First-principles data

[PBE+D3(BJ)] NbW2MoSe8 [Pmm2]: volume = 20.1 Å³/atom
[GFN1-xTB (tight binding)] orthorhombic Ga4As3Bi [#25], (001) in-plane biaxial strain of +1.5%: volume = 27.5 Å³/atom
[r2SCAN+D3(BJ)] trigonal Mg3H4O5 [#164], under uniaxial strain of -2% in the [1-100] direction: volume = 7.9 Å³/atom
[GGA-PBE] tetragonal Fe6PtNi5 intermetallic [#123], under uniaxial strain of -1.6% in the [110] direction: volume = 11.8 Å³/atom
[MACE-MPA-0 (machine-learned potential)] Ca2Ta2O7 [Fd-3m]: volume = 13.4 Å³/atom; vs lab value: volume 12.67 Å³/atom (diffraction)
[LDA] trigonal yttrium scandium aluminum nitride YScAlN3 [#156], under uniaxial strain of -2.4% in the [1-100] direction: volume = 10.9 Å³/atom
[WC] tetragonal strontium iron tantalum oxide Sr2FeTaO6 [#123]: volume = 12.4 Å³/atom; vs lab value: Sr2FeTaO6 (P21/c): volume 12.57 Å³/atom (diffraction)
[r²SCAN] cubic AgRb2SbCl6, (111) in-plane biaxial strain of -2.4%: volume = 29.3 Å³/atom
[MACE-MPA-0 (machine-learned potential)] BiCu3S3 [R-3]: volume = 19.2 Å³/atom; vs lab value: BiCu3S3 (P212121): volume 19.26 Å³/atom (diffraction)
[LDA] NaAu2Ni2P4 [P-3m1]: volume = 16.7 Å³/atom
[PET-MAD-S 1.6 (machine-learned potential)] orthorhombic AuLa2Ge3Si3 [#38]: volume = 21.8 Å³/atom
[SevenNet-0 (machine-learned potential)] orthorhombic indium(II) sulfide [#58], at 1 GPa: volume = 24.5 Å³/atom; vs lab value: InS (Pnnm) at ambient pressure: volume 23.29 Å³/atom (diffraction)
[GGA-PBE] monoclinic mercury zinc selenide Hg3Zn5Se8 [#6], (001) in-plane biaxial strain of +2%: volume = 26.8 Å³/atom
[PET-OMAD-S (machine-learned potential)] cementite-type Pd3P, under uniaxial strain of -0.8% in the [010] direction: volume = 14.2 Å³/atom; vs lab value: unstrained Pd3P (Pnma): volume 14.35 Å³/atom (diffraction)
[PET-MAD-S 1.6 (machine-learned potential)] rhombohedral CuLaPCl [#160]: volume = 31.8 Å³/atom
[PET-OMAD-S (machine-learned potential)] CaCu2Si2 [I4/mmm]: volume = 15.7 Å³/atom; vs lab value: volume 16.32 Å³/atom (diffraction)
[MACE-MPA-0 (machine-learned potential)] clinopyroxene magnesium metagermanate: volume = 11.3 Å³/atom; vs lab value: volume 10.88 Å³/atom (293 K, diffraction)
[r2SCAN+D3(BJ)-ATM+SOC] hexagonal indium gallium aluminum nitride InGaAl2N4 [#187], at 2 GPa: volume = 11.4 Å³/atom
[RPBE] cubic Co3S4 (cobalt(II,III) sulfide) [#227]: volume = 14.9 Å³/atom; vs lab value: volume 14.84 Å³/atom (diffraction)
[GGA-PBE] hexagonal tantalum niobium carbide TaNbC2 [#174], under uniaxial strain of +2.25% in the [0001] direction: volume = 12.3 Å³/atom
[LDA] orthorhombic Ge3Si5 [#38]: volume = 20.6 Å³/atom
[PET-OMat-S+D3(BJ) (machine-learned potential)] tetragonal barium lead tin oxide Ba4PbSn5O15 [#123]: volume = 14.3 Å³/atom
[PET-MAD-S 1.6 (machine-learned potential)] rhombohedral Ge3C [#160], at 12 GPa: volume = 15.4 Å³/atom
[GGA-PBE] Ge2C [P-3m1]: volume = 17.8 Å³/atom